DFT results

K4CdP2 (R-3m) by r2SCAN, of the electrons alone, at long wavelengths → double refraction 0.388, real part of the refractive index 2.112
Al₆Pt (#123) by r2SCAN+rVV10 → magnetization M 0.00 μB per atom
Cs₂Se (#43) by r2SCAN+rVV10 → magnetization M 0.00 μB per atom
HF₄N (#36) by r2SCAN+D3 → ρ_calc 2.04 g/cc, energy relative to competing phases 7 meV per atom
LaTlTe₂ (#166) by r2SCAN+rVV10 → magnetization M 0.00 μB per atom
HfRh2Pd (P4/mmm), wavelength: 633, thickness: 10 by PBEsol, from the optical spectrum → plasma frequency of the Drude term 5.40 eV
In₅Ca₂Si (#123) by r2SCAN meta-GGA → energy width of the hyperbolic regime 0.00 eV, chroma 1, CIELAB lightness 92, a* value 0.00, CIELAB yellow-blue coordinate b* 1, lowest principal plasma energy 6.99 eV
Al₃Ga₂IrTh₃ (#189) by r2SCAN meta-GGA → electrical resistivity due to phonon scattering at 300 K in the direction of highest conductivity, calculated with r²SCAN 35.11 uOhm cm, maximum-to-minimum directional resistivity ratio from the r²SCAN functional 1.55, r2SCAN electron-phonon resistivity at 77 K in the Ziman approximation 7.85 uOhm cm, temperature coefficient of resistivity (TCR) due to electron-phonon scattering at 300 K, calculated with r2SCAN 0.36 % per K, τ_Drude(300 K) 13.8 fs, r2SCAN plasma frequency 2.78 eV
BaGe (#63) by r2SCAN+rVV10, from the optical spectrum → plasma frequency of the Drude term 1.81 eV
CuSr (#194) by r2SCAN meta-GGA → ρ_calc 4.02 g/cc, energy relative to competing phases -36 meV per atom, atomization energy per atom 2.92 eV per atom, DOS at EF 0.51 per eV per atom
BeRaO₂ (#64) by r2SCAN meta-GGA → enthalpy of formation -2.80 eV per atom
TaAl₂RbO₆ (#148) by r2SCAN meta-GGA → magnetization M 0.00 μB per atom
Zn₂Be₃Rh (#166) by r2SCAN meta-GGA → enthalpy of formation -0.26 eV per atom
VO₂F (#1) by HSE06 hybrid DFT → calculated energy band gap 3.17 eV
rock-salt NbC (#225) by DFT (PBE) → volume 11.3 Å3/atom [measured: volume 11.16 Å³/atom (diffraction)]
Li₂NaBN₂ (#139) by HSE06 hybrid DFT → high-frequency relative permittivity 3.19, frequency of the lowest-lying optic mode at the zone centre -29 cm⁻¹, wavenumber of the highest vibrational mode at the Brillouin zone center with TO–LO splitting 1861 cm⁻¹
NaK₇Se₃ (#186), element: K by r2SCAN+rVV10, harmonic → 1D u_rms(K) at 298 K (r2SCAN) 0.210 Å
FeSr₂H₆ (#225) by r2SCAN meta-GGA → calculated Kane energy EP of the lowest direct interband transition 0.00 eV, calculated blueshift of the optical absorption onset from the electronic band gap 0.61 eV
GaAgBr₄ (#88) by r2SCAN+rVV10 → volume 30.3 Å3/atom
BeLuF₅ (#62) by r2SCAN meta-GGA → volume 14.6 Å3/atom
NiAs-type VTe by r2SCAN+rVV10 → volume 22.6 Å3/atom [measured: volume 20.61 Å³/atom (diffraction)]
Al₂PdMg₆ (#189), compare: mixture by DFT (PBE) → bandgap (GGA-PBE) 0.00 eV
Cd₃Zn₂P₂O₈ (#14) by r2SCAN+rVV10 → magnetization M 0.00 μB per atom
ThGeP₂N₆ (#1) by r2SCAN meta-GGA → volume 11.5 Å3/atom
CaNiCu2Zn2 (Amm2) by r2SCAN meta-GGA → ρ_calc 6.47 g/cc, energy relative to competing phases 12 meV per atom, atomization energy per atom 3.13 eV per atom, DOS at EF 0.44 per eV per atom
AlB2-type YB₂ (#191) by DFT (PBEsol) → electron-phonon resistivity at 300 K along the direction of highest conductivity 12.06 uOhm cm, ratio of the largest to the smallest principal resistivity 1.21, phonon-limited electrical resistivity at 77 K from the Ziman formula 0.85 uOhm cm, temperature coefficient of the phonon-limited resistivity at 300 K 0.49 % per K, τ_Drude(300 K) 13.7 fs, plasma frequency (PBEsol) 5.29 eV
elpasolite GaNaRb₂F₆ by r2SCAN meta-GGA → high-frequency relative permittivity 2.10, frequency of the lowest-lying optic mode at the zone centre 96 cm⁻¹, wavenumber of the highest vibrational mode at the Brillouin zone center with TO–LO splitting 531 cm⁻¹
In2TeSe (R-3m) by r2SCAN meta-GGA → ρ_calc 6.54 g/cc, energy relative to competing phases 126 meV per atom, atomization energy per atom 2.85 eV per atom, DOS at EF 0.47 per eV per atom
Cs₂O₂ (#64) by r2SCAN meta-GGA → magnetization M 0.00 μB per atom
CdCuCsTe₂ (#119) by r2SCAN+rVV10 → enthalpy of formation -0.65 eV per atom
HgAs₂O₆ (#162) by HSE06+D3 → volume 11.2 Å3/atom [measured: volume 11.28 Å³/atom (293 K, diffraction)]
Au₂BaSi₂ (#139), element: Au by PBEsol, harmonic → DFT-PBEsol per-axis ⟨u²⟩^(1/2) of Au at T = 298 K 0.097 Å